{"formula": "Zn₄PSeSCl", "sg": "I4̄, #82", "xc": "HSE06", "calculated smallest direct band-gap energy Eg,dir [eV]": 2.67, "calculated SOC-corrected band gap [eV]": 2.62, "density [g/cm^3]": 4.14, "energy above the lowest-energy combination of other phases [meV atom⁻¹]": 19}
{"formula": "K₂CdH₄", "sg": "Pnma, #62", "xc": "HSEsol", "calculated smallest direct band-gap energy Eg,dir [eV]": 4.82, "calculated SOC-corrected band gap [eV]": 4.77, "density [g/cm^3]": 2.61, "energy above the lowest-energy combination of other phases [meV atom⁻¹]": -17}
{"formula": "vacancy-ordered double perovskite Cs₂PtI₆", "measured": "optical gap 1.3 eV (powder, UV-vis-NIR with integrating sphere)", "xc": "HSE06", "calculated smallest direct band-gap energy Eg,dir [eV]": 1.36}
{"formula": "GaSi₂As", "sg": "R3m, #160", "xc": "HSE06", "calculated smallest direct band-gap energy Eg,dir [eV]": 1.66}
{"formula": "BiGaO₃", "sg": "P4mm, #99", "xc": "r²SCAN+rVV10", "calculated smallest direct band-gap energy Eg,dir [eV]": 3.14}
{"formula": "Bi₂O₃", "sg": "Pa3̄, #205", "case": "no spin", "measured": "Bi2O3 (α (bismite), P21/c): density 9.371 g/cm³ (X-ray); Bi2O3 (β, tetragonal, P-421c): band gap 2.58 eV", "xc": "HSE06", "calculated smallest direct band-gap energy Eg,dir [eV]": 4.02, "density [g/cm^3]": 8.23}
{"formula": "Ta₄BSe₈", "sg": "R3m, #160", "xc": "HSE06", "calculated smallest direct band-gap energy Eg,dir [eV]": 0.30}
{"formula": "Zr2GeSeS4", "sg": "Pnma", "xc": "HSE06", "calculated smallest direct band-gap energy Eg,dir [eV]": 1.02, "calculated SOC-corrected band gap [eV]": 0.89}